Computed values

* O6ScY3 [R-3], Ga_Sc (site 1 of 2), 1-in-4 replacement: DFT-PBEsol calculated widest gap in the density of states around EF 4.479 eV, calculated E_LUMO − E_HOMO 4.479 eV
* stannite Ag2SnTe4Zn: DFT-HSE06 calculated widest gap in the density of states around EF 0.414 eV, calculated E_LUMO − E_HOMO 0.414 eV
* BaYAgS2Se [Cmcm], Br substituting for Se, 1 in 6: DFT-HSE06 calculated widest gap in the density of states around EF 2.343 eV, calculated E_LUMO − E_HOMO 0.000 eV
* rock salt magnesium selenide [Fm-3m]: optB88-vdW calculated widest gap in the density of states around EF 2.018 eV, calculated E_LUMO − E_HOMO 2.018 eV [experiment: MgSe (zincblende, F-43m): band gap = 4.0 eV]
* La2MoO6 [I41/acd], Ni_Mo, 1-in-4 replacement: r²SCAN0 calculated widest gap in the density of states around EF 2.312 eV, calculated E_LUMO − E_HOMO 2.230 eV [experiment: La2MoO6 (I41/acd): optical gap = 3.65 eV (at an unstated temperature, by reflection spectroscopy, on a powder)]
* ordered In0.5Al0.5As0.25Sb0.75 [P1]: r²SCAN+D4 calculated widest gap in the density of states around EF 0.551 eV, calculated E_LUMO − E_HOMO 0.551 eV
* F5InMg [C2/c], Tl_In, 1-in-4 replacement: DFT-HSE06 calculated widest gap in the density of states around EF 6.103 eV, calculated E_LUMO − E_HOMO 6.103 eV
* F8NiY2 [C2/m]: DFT-PBEsol (remark: doubtful) calculated widest gap in the density of states around EF 2.458 eV
* delafossite CuLaO2 [R-3m]: DFT-HSE06 calculated widest gap in the density of states around EF 3.874 eV, calculated E_LUMO − E_HOMO 3.874 eV
* akimotoite (magnesium metasilicate) [R-3]: DFT-HSE06 calculated widest gap in the density of states around EF 8.138 eV, calculated E_LUMO − E_HOMO 8.138 eV [experiment: MgSiO3 (enstatite, Pbca): band gap = 8.8 eV (300 K, normal-incidence specular reflectance)]
* Zn8SSe7 [P1], neutral Se interstitial, 32-atom cell: AM05 calculated widest gap in the density of states around EF 1.002 eV, calculated E_LUMO − E_HOMO 1.002 eV
* Ag2BaMgO8V2 [P-3]: DFT-HSE06 calculated widest gap in the density of states around EF 4.374 eV, calculated E_LUMO − E_HOMO 4.374 eV
* S6SeZn7 [Cm]: DFT-r2SCAN calculated widest gap in the density of states around EF 2.478 eV, calculated E_LUMO − E_HOMO 2.478 eV
* Cd3InO6Sc [R3m], Sc_In×, 44-atom supercell: optB88-vdW calculated widest gap in the density of states around EF 0.643 eV, calculated E_LUMO − E_HOMO 0.643 eV
* CdHg2S3 [Cm], V_Hg×, 30-atom supercell: BEEF-vdW calculated widest gap in the density of states around EF 0.542 eV, calculated E_LUMO − E_HOMO 0.000 eV
* zinc silicate phase II: DFT-HSE06 calculated widest gap in the density of states around EF 4.748 eV, calculated E_LUMO − E_HOMO 4.748 eV [experiment: Zn2SiO4 (willemite, R-3): band gap = 5.4 eV]
* magnesium germanium phosphide [I-42d]: DD-RSH-CAM calculated widest gap in the density of states around EF 2.197 eV, calculated E_LUMO − E_HOMO 2.197 eV [experiment: MgGeP2 (sphalerite, F-43m): band gap = 2.0 eV]
* silica [C2/c], Re_Si (site 1 of 2), 1-in-18 replacement: DFT-HSE06 calculated widest gap in the density of states around EF 3.115 eV, calculated E_LUMO − E_HOMO 2.655 eV, total magnetic moment per cell 1 μB, largest on-site spin moment 0.526 μB [experiment: undoped SiO2 (quartz, P3121): band gap = 9.0 eV (approximate)]
* CaCu2O2 [I41/amd], Co substituting for Cu, 12.5% Co: LDA+U calculated widest gap in the density of states around EF 1.374 eV, calculated E_LUMO − E_HOMO 1.374 eV
* ordered ZnS0.5Se0.5 [Pmm2]: DFT-HSE06 calculated widest gap in the density of states around EF 2.780 eV, calculated E_LUMO − E_HOMO 2.780 eV
* ordered Si0.5Sn0.5 [P-3m1]: DFT-HSE06 calculated widest gap in the density of states around EF 0.896 eV, calculated E_LUMO − E_HOMO 0.896 eV
* yavapaiite-type GeO8P2Sr [C2/m], Pb_Ge, 1-in-4 replacement: HSEsol calculated widest gap in the density of states around EF 4.661 eV, calculated E_LUMO − E_HOMO 4.661 eV
* Rb2P3 [Fmmm]: DFT-HSE06 calculated widest gap in the density of states around EF 1.397 eV, calculated E_LUMO − E_HOMO 1.397 eV
* ordered Rb0.5K0.5PbI3 [R3], K_i×, 30-atom supercell: DFT-HSE06 calculated widest gap in the density of states around EF 2.655 eV, calculated E_LUMO − E_HOMO 0.000 eV
* Cl3FrMn [P63/mmc], Al_Mn, 1-in-6 replacement: DFT-PBEsol calculated widest gap in the density of states around EF 0.835 eV, calculated E_LUMO − E_HOMO 0.182 eV
* cinnabar-type CdTe [P3121], Pb substituting for Cd, 1 in 12: DFT-HSE06 calculated widest gap in the density of states around EF 1.039 eV, calculated E_LUMO − E_HOMO 1.039 eV [experiment: undoped CdTe (β, F-43m): band gap = 1.44 eV (300 K)]
* ordered Sr0.5Ca0.5CuF4 [I-4], Li_i×, 24-atom supercell: DFT-HSE06 (remark: doubtful) calculated widest gap in the density of states around EF 3.056 eV
* wurtzite gallium arsenide, Ta_Ga, 1-in-24 replacement: r²SCAN+D3(BJ)-ATM calculated widest gap in the density of states around EF 0.607 eV, calculated E_LUMO − E_HOMO 0.607 eV [experiment: undoped GaAs (zincblende, F-43m): band gap = 1.43 eV]
* β-KP2SbSe6 [P21], neutral Se-on-Sb antisite, 40-atom cell: CAM-B3LYP (remark: doubtful) calculated widest gap in the density of states around EF 3.615 eV
* Cu2S4SiSr [I-42m]: DFT-r2SCAN calculated widest gap in the density of states around EF 1.723 eV, calculated E_LUMO − E_HOMO 1.723 eV [experiment: Cu2S4SiSr (trigonal): band gap = 3.4 eV]
* HfO3Ra [Pm-3m], V_Ra×, 35-atom supercell: DFT-HSE06 calculated widest gap in the density of states around EF 4.902 eV, calculated E_LUMO − E_HOMO 0.000 eV, total magnetic moment per cell 2 μB, largest on-site spin moment 0.152 μB
* TeO2 [P212121]: RS-DDH calculated widest gap in the density of states around EF 4.642 eV, calculated E_LUMO − E_HOMO 4.642 eV [experiment: TeO2 (P41212): optical gap = 3.69 eV (from a Tauc plot for an indirect gap, at room temperature, by diffuse reflectance, on a powder)]